Computed values

With r²SCAN+rVV10, we obtain for Ni(BrO$_{4}$)$_{2}$·6H$_{2}$O (P-3, No. 147) a net magnetic moment of 0.1 μB per atom.

Calculations on Se$_{3}$TaTl (Pnma, No. 62) with r²SCAN+rVV10 yield a volume of 26 Å³ per atom.

Calculations on Al$_{3}$Au$_{2}$HfIrZr$_{2}$ (Amm2, No. 38) with DFT (r2SCAN) yield an electrons per atom (filled shells, Au 5d) of 9.4, a band centre from the Fermi level (filled shells, Au 5d) of -5.70 eV, an electrons per atom (filled shells, Al 3p) of 2.5 and a band centre from the Fermi level (filled shells, Al 3p) of -3.29 eV.

Calculations on Cl$_{2}$PRb$_{5}$Se$_{4}$ (Amm2, No. 38) with r²SCAN+rVV10 yield a distance to the next valence band of 0.14 eV.

Calculations on BiGa$_{2}$Sn$_{2}$ (P4/mbm, No. 127) with r²SCAN+rVV10 yield a theoretical band gap with spin-orbit coupling of 0.00 eV.

Calculations on Sr5PbS6 (C2/m) with r²SCAN+rVV10 yield a theoretical least direct gap of 3.14 eV and a theoretical band gap with spin-orbit coupling of 2.87 eV.

With r²SCAN shifted to the HSE06 gap, we obtain for AlCoOsTi (F-43m, No. 216) a refractive index at long wavelengths of 5.26, an electronic permittivity of 27.6, a refractive index at 589 nm of 5.95, an onset of direct absorption at 1 per μm of 1.04 eV, a theoretical onset above band gap of 0.01 eV and an onset of direct absorption at 10 per μm of 1.17 eV.

Calculations on Co$_{6}$Mn$_{5}$Mo (Immm, No. 71) with DFT (r2SCAN) yield an electrons per atom (filled shells, Mo 4d) of 5.4, a band centre from the Fermi level (filled shells, Mo 4d) of -3.34 eV, an electrons per atom (filled shells, Mn 3d) of 5.7, a band centre from the Fermi level (filled shells, Mn 3d) of -2.19 eV, an electrons per atom (filled shells, Co 3d) of 7.8 and a band centre from the Fermi level (filled shells, Co 3d) of -2.03 eV.

Calculations on CrGeV$_{2}$ (P4$_{2}$/mmc, No. 131) with DFT (r2SCAN) yield a states at the Fermi level per eV per atom of its element (V 3d) of 0.72, a states at the Fermi level per eV per atom of its element (Cr 3d) of 0.50, a states at the Fermi level per eV per atom of its element (Ge 4s) of 0.009 and a states at the Fermi level per eV per atom of its element (Ge 4p) of 0.061.

Calculations on Ca$_{2}$LaNSn (P4/mmm, No. 123) with DFT (r2SCAN) (remark: metallic, and in good metals electrons carry most of the heat) yield a bulk over shear modulus of 1.26, a longitudinal sound speed of 5.35 km/s, a transverse sound speed of 3.32 km/s, a mean sound speed of 3.66 km/s, a Debye temperature of 375 K and a minimum lattice thermal conductivity of 0.79 W/(m K).

With r²SCAN+rVV10, we obtain for BiCuSe$_{2}$ (Pnma, No. 62) an elastic constant (C44) of 24.1 GPa, an elastic constant (C55) of 17.4 GPa and an elastic constant (C66) of 21.5 GPa.

With DFT (r2SCAN), we obtain for IrSb$_{2}$Ti$_{4}$ (I4/mcm, No. 140) a mean Bader basin volume (Ti) of 11.9 Å³, a mean Bader basin volume (Ir) of 23.0 Å³ and a mean Bader basin volume (Sb) of 33.4 Å³.

Calculations on AgGeNiSr (P4/nmm, No. 129) with DFT (r2SCAN) yield a resistivity times mean free path along worst axis of 22.6 ×10⁻¹⁶ Ω m².

Calculations on Ba$_{2}$Cd$_{2}$Sb$_{4}$Th (C2/m, No. 12) with r²SCAN+rVV10 yield a mean electron effective mass of 0.26 electron masses.

With DFT (r2SCAN), we obtain for Cu$_{2}$In$_{2}$Ti$_{3}$ (Cmmm, No. 65) a states at the Fermi level per eV per atom of its element (Ti 3d) of 0.74, a states at the Fermi level per eV per atom of its element (Cu 3d) of 0.086, a states at the Fermi level per eV per atom of its element (In 5s) of 0.016 and a states at the Fermi level per eV per atom of its element (In 5p) of 0.14.

With DFT (r2SCAN), we obtain for AuCrSe$_{2}$ (R-3m, No. 166) a Neel temperature of 107 K, a mean field temperature of 194 K, a Curie Weiss temperature of 168 K, a magnon bandwidth of 52 meV and a fastest magnon speed of 2.5 km/s.

Calculations on C$_{18}$H$_{9}$Cl$_{3}$N$_{6}$O$_{3}$ (P-1, No. 2) with r²SCAN+rVV10 yield a formation energy of -0.1 eV per atom.

As measured, NiPt (P4/mmm) has a formation enthalpy of -19 kJ/mol (298 K, calorimetry). Calculations on NiPt (P1, No. 1) with DFT (r2SCAN) yield a formation energy of -0.1 eV per atom.

With DFT (r2SCAN), we obtain for FeGaPdTi (F-43m, No. 216) a mean Bader basin volume (Ti) of 9.7 Å³, a mean Bader basin volume (Fe) of 13.9 Å³, a mean Bader basin volume (Pd) of 18.3 Å³ and a mean Bader basin volume (Ga) of 13.7 Å³.

With DFT (r2SCAN), we obtain for CuN$_{2}$Ti$_{4}$ (Cmcm, No. 63) a plasma frequency of 3.01 eV, a rms Fermi velocity of 2.93 ×10⁵ m/s, a resistivity times mean free path of 16.6 ×10⁻¹⁶ Ω m², a lowest plasma frequency of 2.56 eV, a highest plasma frequency of 3.69 eV and a resistivity times mean free path along best axis of 11.5 ×10⁻¹⁶ Ω m².

With DFT (r2SCAN), we obtain for Pd2PtCu3 (Cmmm) a resistivity times mean free path along worst axis of 11.4 ×10⁻¹⁶ Ω m².

With r²SCAN + SOC, we obtain for BaSr$_{2}$Te$_{3}$ (Immm, No. 71) a valence split off energy of 0.84 eV, a valence spin splitting of 0.00 meV, a valence spin splitting coefficient α of 0.00 eV Å, a conduction spin splitting of 0.00 meV and a conduction spin splitting coefficient α of 0.00 eV Å.

Calculations on Ba$_{5}$BiIn$_{2}$ (I4/mcm, No. 140) with DFT (r2SCAN) yield a site moments (In) of 0.08 μB.

Calculations on Y(HSO4)3·H2O (P-1) with DFT (r2SCAN) yield a hole mass (at 2° from a) of 7.7 m_e.

Calculations on AgCa$_{2}$Ga$_{2}$ (C2/m, No. 12) with DFT (r2SCAN) yield a resistivity times mean free path along worst axis of 37.5 ×10⁻¹⁶ Ω m².

With r²SCAN+rVV10, we obtain for C$_{13}$H$_{8}$BrNO$_{3}$S (P-1, No. 2) an electron density of states mass of 3.2 m_e, an effective density of conduction states at 300 K of 1.4e+20 per cm³, a distance to the next conduction band of 0.01 eV, a hole mass of 2.3 m_e, a hole density of states mass of 4.2 m_e and an effective density of valence states at 300 K of 2.2e+20 per cm³.

Calculations on NaPa$_{2}$Te$_{6}$Tl$_{3}$ (C2/m, No. 12) with r²SCAN+rVV10 shifted to the HSE06 gap yield a theoretical onset above band gap of 0.35 eV, an onset of direct absorption at 10 per μm of 2.88 eV, a direct absorption at 589 nm of 1.4 per μm and an efficiency of an ideal solar cell 0.5 μm thick by direct absorption of 19.6 %.

Calculations on MoO$_{3}$ (R3c, No. 161) with DFT (r2SCAN) yield a bulk modulus of 34 GPa.

With DFT (r2SCAN), we obtain for La$_{2}$MgPd$_{3}$Sn$_{4}$ (P-4m2, No. 115) a permittivity at 633 nm (ε1) of -1.5 and a permittivity at 633 nm (ε2) of 16.

Calculations on Nb2NiRuSn2 (I-42d) with DFT (r2SCAN) yield a quadrupole coupling size (Ni) of 2.42 MHz, a highest NQR line (Ni) of 1.21 MHz, a field gradient Vzz (Ru) of 1.46 ×10²¹ V/m², a field gradient's asymmetry (Ru) of 0.00, a quadrupole coupling size (Ru) of 16.2 MHz and a highest NQR line (Ru) of 4.87 MHz.

With DFT (r2SCAN), we obtain for Ca$_{2}$GaGe$_{3}$Ir$_{2}$ (Cm, No. 8) an interband ε2 (0.5 eV) of 43, an interband ε2 (0.75 eV) of 33, an interband ε2 (1 eV) of 27, an interband ε2 (1.25 eV) of 22, an interband ε2 (1.5 eV) of 19 and an interband ε2 (2 eV) of 13.

Calculations on filled skutterudite Ge$_{12}$Pt$_{4}$Sr with DFT (r2SCAN) yield a wavelength (dip in reflectance) of 600 nm and a reflectance (dip in reflectance) of 43 %.